MgCa (space group Cmmm) by HSE06 hybrid DFT (remark: doubtful: it includes the strain energy of another functional's geometry) => ΔH_mix from the P63/mmc end members Mg and Ca -75.58 meV atom⁻¹
CuCoHfSi2 (space group I-4m2) by DFT (PBEsol) (remark: without LO-TO splitting) => top zone-centre optical mode 517 cm⁻¹
delafossite CuInO2 (space group R-3m) by DFT-LDA => lowest zone-center optical phonon frequency (negative if imaginary) 120.8 cm⁻¹
ordered Ba0.5Sr0.5MoO4 (space group Pm) by PBE0 => maximum zone-centre phonon frequency ω_max of the modelled cell 958.2 cm⁻¹, ΔE_mix vs. P21/m BaMoO4 and P21/m SrMoO4 10.32 meV atom⁻¹
PdSbAs (space group Pmn2_1) by MS1 => volume per atom 20.9 A^3/atom
AlCu (space group Pm-3m) by r2SCAN meta-GGA => density of states within about 0.4 eV of the Fermi energy 0.297 states/eV per atom, maximum zone-centre phonon frequency ω_max of the modelled cell 328.7 cm⁻¹
Cs3RbSe2 (space group P-4m2) by DFT (PBEsol) => elastic constant C13 9.20 GPa, elastic constant C33 23.67 GPa, elastic constant C44 4.70 GPa, Poisson's ratio (Voigt–Reuss–Hill average) 0.324, longitudinal sound speed in the polycrystalline material 2.374 km s⁻¹, transverse wave speed cT in a polycrystalline solid 1.210 km s⁻¹
Cd3Be2Se5 (space group R3m) by HSE06 hybrid DFT => calculated electronic band gap 1.85 eV
ZrNiSb (space group P63mc) by PET-OMat-S (machine-learned potential) => lowest zone-center optical phonon frequency (negative if imaginary) 110.2 cm⁻¹
PtAuCaGe2 (space group I-4m2) by PET-OMAD-S (machine-learned potential) (remark: without LO-TO splitting) => top zone-centre optical mode 254 cm⁻¹
BiSbTe2S (space group P2/m) by r2SCAN+D3(BJ) => me* 0.10 mₑ
Ge3Sn6C (space group R3m), P = 1.5 GPa by DFT (PBEsol) => volume per atom 26.5 A^3/atom
VTaC2 (space group P4mm) by optB88-vdW => density of states within about 0.4 eV of the Fermi energy 0.477 states/eV per atom
Mo3Hf (space group P4/mmm) by HSE06 hybrid DFT => density of states within about 0.2 eV of the Fermi energy 0.597 states/eV per atom, Fermi velocity averaged over the Fermi surface 7.105 10⁵ m/s, G_VRH 64.34 GPa, VRH Young's modulus 176.3 GPa, elastic constant C11 311.7 GPa, elastic constant C12 224.8 GPa
cobalt digermanide (space group I4/mcm) by r2SCAN meta-GGA => formation energy per atom 0.05 eV atom⁻¹
dhcp palladium (space group P6_3/mmc), -0.8% [11-20] uniaxial strain by rMS-RPBEl => volume per atom 14.8 A^3/atom [expt.: unstrained Pd (Fm-3m): volume 14.75 Å³/atom (diffraction)]
CuAu-I-type PdMn, (001) plane strained biaxially by +1%, remaining dimensions unchanged by DFT (PBEsol) => density of states within about 0.4 eV of the Fermi energy 0.516 states/eV per atom, maximum zone-centre phonon frequency ω_max of the modelled cell 215.3 cm⁻¹, largest local magnetic moment (spin contribution) 3.768 μ_B, energy relative to the unstrained structure 2.587 meV atom⁻¹, ⟨σ∥⟩ (tension positive) 2.928 GPa [expt.: unstrained PdMn (CuAuI type, P4/mmm): ordered moment 4.4 μB (for Mn, 298 K, neutron diffraction)]
AlHfNb (space group Imma) by r2SCAN meta-GGA => calculated electronic band gap 0.00 eV
Ga3InN3As (space group Cm), (010) biaxial strain, ε = +3% by HISS => density of states within about 0.2 eV of the Fermi energy 0.034 states/eV per atom, energy relative to the unstrained structure 24.86 meV atom⁻¹, ⟨σ∥⟩ (tension positive) 8.828 GPa
AuLaO3 (space group Ama2) by r2SCAN meta-GGA (remark: without LO-TO splitting) => top zone-centre optical mode 648 cm⁻¹
lithium aluminum ditelluride (space group P3m1) by PET-OMat-S (machine-learned potential) => formation energy per atom -0.60 eV atom⁻¹
ordered Mg0.4Cd0.4Zn0.2Te (space group R3m), +1.12% shear deformation between [0001] and [1-100] by HSE12 => calculated electronic band gap 2.32 eV
MoSTe (space group C2/m), at the lattice parameters of HfSTe by rVV10 (remark: without LO-TO splitting) => top zone-centre optical mode 257 cm⁻¹
AlSiP (space group R3m), (11-20) biaxial strain, ε = +2.25% by r2SCAN meta-GGA => energy relative to the unstrained structure 12.60 meV atom⁻¹, ⟨σ∥⟩ (tension positive) 4.293 GPa